Calculated properties

rock-salt MgS (space group Fm-3m) was studied in PET-OMAD-S (machine-learned potential), where its bulk modulus equals 71 GPa. When it is measured, the bulk modulus is 78.9 GPa (powder, high-pressure equation of state).
HgCa4O5 (space group I4/m) was studied in MACE-MPA-0 (machine-learned potential), where its bulk modulus equals 100 GPa.
alpha′-InAg3 was studied in SG4, where its theoretical band gap equals 0.00 eV.
Within SOGGA, SnZrScC (space group P6_3mc) is found to have a density of states within about 0.2 eV of the Fermi level of 0.268 states/eV per atom.
Within DFT (r2SCAN), TaGeSi (space group C2/c) is found to have a theoretical band gap of 0.00 eV. Experiment gives TaGeSi (phase not stated) a band gap of 0 eV (metallic, no gap).
Within DFT-PBEsol, Sn2Mg (space group C2/c) is found to have a mean distance from the Sn site to its 10 nearest neighbours of 3.211 Å.
Within DFT (r2SCAN), PdTiGe (space group P-62m) is found to have a volume of 15.5 Å³/atom. When it is measured, the volume is 15.52 Å³/atom (293 K, diffraction).
InTeS (space group Cmcm) (4.5 GPa) was studied in DFT-PBEsol, where its lattice constant a equals 3.802 Å, its lattice constant b equals 13.27 Å, its lattice constant c equals 5.618 Å, its density equals 6.434 g/cm³ and its mean distance to the nearest neighbour equals 2.640 Å.
Within PET-MAD-S 1.6 (machine-learned potential), Pt3Mg (space group Fmmm) is found to have a volume of 15.4 Å³/atom. In the lab, Pt3Mg (P4/mmm) shows a volume of 14.00 Å³/atom (diffraction).
Within r²SCAN+SOC, PdMoHf2 (space group P4/mmm) is found to have a formation energy of -0.46 eV/atom.
Within DFT-PBEsol, Pt4SiGe3 (space group Pm) is found to have a bulk modulus of 172 GPa.
ordered In0.6Al0.4P0.8As0.2 (space group R3m) was studied in DFT (r2SCAN), where its theoretical band gap equals 1.59 eV.
NbCd3 (space group Pm-3m) was studied in AM05, where its formation energy equals 0.10 eV/atom.
ZnCd2STe2 (space group Imm2) was studied in DFT-PBEsol, where its formation energy equals -0.44 eV/atom.
MgCdHg2Se4 (space group I-42m) (+1.6% uniaxial strain along [100], other dimensions held) was studied in hybrid DFT (HSE06), where its lowest optical phonon at the zone centre (negative if imaginary) equals 26.72 cm⁻¹.
Within DFT-PBEsol, BeSrAsH (space group P3m1) is found to have a volume of 15.8 Å³/atom.
In2MgTe4 (space group P-42m) was studied in DFT-PBEsol, where its volume equals 34.5 Å³/atom.
CdSrBaAs2 (space group Cmc2_1) was studied in PET-OMat-S (machine-learned potential), where its volume equals 31.3 Å³/atom.
Ga2In5P7 (space group I-4m2) was studied in PET-OMAD-S (machine-learned potential), where its lowest optical phonon at the zone centre (negative if imaginary) equals 43.92 cm⁻¹.
GaAgV2 (space group P4/mmm) was studied in DFT-PBEsol, where its volume equals 14.1 Å³/atom.
BeCdZn3Se5 (space group Imm2) was studied in DFT (r2SCAN), where its density equals 5.219 g/cm³, its mean distance to the nearest neighbour equals 2.421 Å, its lattice constant a equals 3.971 Å, its lattice constant b equals 3.971 Å, its lattice constant c equals 28.75 Å and its mean distance from the Be site to its 4 nearest neighbours equals 2.309 Å.
NiRhNb6 (space group Pm-3) was studied in MS-B86bl, where its volume equals 16.6 Å³/atom.
Within PET-MAD-S 1.6 (machine-learned potential), RbIn2ClBr2 (space group I4/mmm) (on the lattice of KIn2ClBr2) (remark: without LO-TO splitting) is found to have a highest zone-center phonon frequency of 129 cm-1.
Within DFT (LDA), SiCl3 (space group R-3) (at 6 GPa) is found to have a lowest optical phonon at the zone centre (negative if imaginary) of 68.48 cm⁻¹.
HfCaN2 (space group I-42d) was studied in MACE-MPA-0+D3(BJ) (machine-learned potential) (remark: doubtful: it relaxed to a cell whose proportions differ from the given one's by over 8%), where its lowest optical phonon at the zone centre (negative if imaginary) equals 145.0 cm⁻¹.
Zn2BeMgSe4 (space group R3m) was studied in DFT (r2SCAN), where its lowest optical phonon at the zone centre (negative if imaginary) equals 43.91 cm⁻¹.
InVSbF6 (space group P3) was studied in rVV10, where its formation energy equals -2.31 eV/atom.
Within DFT-PBEsol, BaMg2P2 (space group P-3m1) (remark: doubtful: two programs disagree under PBEsol) is found to have a lattice thermal conductivity along the c axis at 300 K of 5.480 W/(m K).
Ti4O (space group Pm-3m) was studied in DFT (r2SCAN) (remark: without LO-TO splitting), where its highest zone-center phonon frequency equals 561 cm-1.
V3Si5Ge (space group C2) was studied in r²SCAN+rVV10 (remark: doubtful: it includes the strain energy of another functional's geometry), where its energy of mixing from VGe2 and VSi2 in the P6222 structure equals 17.29 meV/atom.
Within DFT-PBEsol, Sr6AsN (space group C2/m) (-3% strain applied along the [100] axis) is found to have a lowest optical phonon at the zone centre (negative if imaginary) of 50.25 cm⁻¹.
SnNiNb (space group F-43m) was studied in MACE-MPA-0 (machine-learned potential), where its volume equals 17.9 Å³/atom.